First-principles data

tetragonal Ni<sub>3</sub>P | MS2 | formation energy: -0.34 eV per atom [expt.: formation enthalpy = -50.2 kcal/mol (298 K)]
L12 UAl<sub>3</sub> | optB88-vdW | formation energy: -0.19 eV per atom [expt.: formation enthalpy = -114.2 kJ/mol (cubic, 298 K)]
Zn<sub>2</sub>GeO<sub>4</sub> (space group R-3, #148) | r2SCANh | formation energy: -1.77 eV per atom
trirutile-type NiTa<sub>2</sub>O<sub>6</sub> | HSEsol (remark: of the electrons alone, at long wavelengths) | refractive index: 2.20 | birefringence: 0.105
monoclinic KClO3 (space group P21/m) | PET-OMATPES (a learned potential that was trained on r2SCAN), at its own relaxed structure and not DFT's | formation energy: -0.80 eV per atom [expt.: formation enthalpy = -93.5 kcal/mol (monoclinic, 298 K)]
AlB2-type YB<sub>2</sub> | r²SCAN | volume: 12.1 Å³ per atom [expt.: volume = 12.12 Å³/atom (diffraction)]
cubic Laves phase TmPt<sub>2</sub> | SCAN | volume: 17.7 Å³ per atom [expt.: volume = 17.97 Å³/atom (diffraction)]
Pd<sub>2</sub>In<sub>3</sub> (space group P-3m1, #164) | AM05 | lattice constant a: 4.521 Å | lattice constant c: 5.527 Å [expt.: a = 4.535, c = 5.512 Å (D5_13)]